antiferroelectric orthorhombic NaNbO3 (Pbcm): calculated and measured properties

Formation energy: calculated: SCAN -2.769 eV/atom; LAK -2.802 eV/atom; PBE0 -2.605 eV/atom; PBE+D3 -2.545 eV/atom; HSE06 hybrid DFT -2.588 eV/atom; DFT (PBEsol) -2.564 eV/atom; BLYP -2.661 eV/atom; revTPSS -2.49 eV/atom; r2SCAN0 -2.767 eV/atom; HSE06+D3 -2.608 eV/atom; r2SCAN meta-GGA -2.74 eV/atom; r2SCAN+D3 -2.765 eV/atom; DFT (PBE) -2.506 eV/atom; DFT-LDA -2.809 eV/atom | lab: -1287 kJ/mol, or -2.668 eV/atom (formation enthalpy, orthorhombic, 298 K); -1325 kJ/mol, or -2.747 eV/atom (formation enthalpy, rhombic, 298 K)
Direct gap: calculated: r2SCAN+D3 2.94 eV; DFT-LDA 2.41 eV; LAK, on the r2SCAN structure 3.06 eV; GLLB-SC, on the r2SCAN structure 4.78 eV; r2SCAN+D4 2.93 eV; TASK, on the r2SCAN structure 3.37 eV; PBE0 4.67 eV; r2SCAN meta-GGA 2.91 eV; DD-RSH-CAM with spin-orbit coupling, on the r2SCAN structure 4.89 eV; mTASK, on the r2SCAN structure 3.54 eV; HSE06 hybrid DFT 3.87 eV; DFT (PBE) 2.43 eV; mBJ, on the r2SCAN structure 3.28 eV; PBE+D3 2.49 eV | lab: 4.45 eV (smallest direct gap, 295 K, spectroscopic ellipsometry)
Band gap: calculated: DFT-LDA 2.39 eV; r2SCAN meta-GGA 2.91 eV; G₀W₀@r2SCAN, plus r2SCAN's shift by spin-orbit coupling, on the r2SCAN structure 4.17 eV; PBE0 4.67 eV; r2SCAN+rVV10 2.91 eV; vdW-DF-cx 2.34 eV; HSE06 with spin-orbit coupling, on the r2SCAN structure 3.85 eV; r2SCAN0, on the r2SCAN structure 4.94 eV; mTASK, on the r2SCAN structure 3.52 eV; HSE06 hybrid DFT 3.87 eV; DFT (PBEsol) 2.33 eV; DD-r2SCANH with spin-orbit coupling, on the r2SCAN structure 4.53 eV; LAK, on the r2SCAN structure 3.05 eV; DFT (PBE) 2.43 eV | lab: 3.3 eV (perovskite); 3.45 eV (orthorhombic perovskite); 3.4 eV (approximate typical value)